cubic GdS (gadolinium monosulfide) (Fm-3m) / DFT-r2SCAN / net moment 0.00 μB/atom
orthorhombic MnSeO4 (manganese selenate) (Cmcm) / PBE+U (remark: not the ground state) / net moment 0.83 μB/atom
tetragonal Sr2MnFeO6 (P4/mmm), under +1.5% shear between [110] and [001] / DFT-PBEsol / net moment 0.66 μB/atom
orthorhombic HgV2P2O10 (Fdd2) / DFT-r2SCAN / net moment 0.13 μB/atom
tetragonal BaCaMn2Bi4 (P4mm), biaxial ε∥ = -1%, (100) plane / DFT-PBEsol (remark: not the ground state) / net moment 0.95 μB/atom
tetragonal FeCoNi (I4mm), at a pressure of 12 GPa / DFT-PBE / net moment 1.58 μB/atom; vs measured: Fe0.333Co0.333Ni0.333 (alloy, Fm-3m) at ambient pressure: saturation moment per atom = 1.702 μB (5 K, SQUID magnetometry)
Bh CoPt (P-6m2), at 4 GPa / DFT (LDA) / net moment 1.07 μB/atom; vs measured: CoPt (P4/mmm) at ambient pressure: saturation moment per atom = 1.2 μB (magnetization)
CuFe11O17 (Cm) / PBE+U / net moment 0.52 μB/atom
tetragonal MnFe4 (I4/mmm), biaxial ε∥ = +1%, (001) plane / SCAN / net moment 2.81 μB/atom
cubic Fe7Co (Im-3m) / DFT-PBEsol / net moment 2.27 μB/atom
Fe6AlAsN2 (I-42m) / DFT-PBE / net moment 0.45 μB/atom
orthorhombic LaMnAs (Amm2) / DFT-PBE / net moment 0.00 μB/atom
ZrVSe4 (Pc), +1.6% biaxial strain in the (001) plane, other dimensions held / DFT-PBEsol / net moment 0.17 μB/atom
tetragonal GdCuAl3 (I4mm) / DFT-PBEsol / net moment 1.40 μB/atom
orthorhombic MnFePtCo (Pmmm), +1% biaxial strain parallel to (100), zero out-of-plane strain / DFT-PBEsol / net moment 0.00 μB/atom
rhombohedral NiAg (R-3m), at a pressure of 1.5 GPa / DFT-r2SCAN / net moment 0.20 μB/atom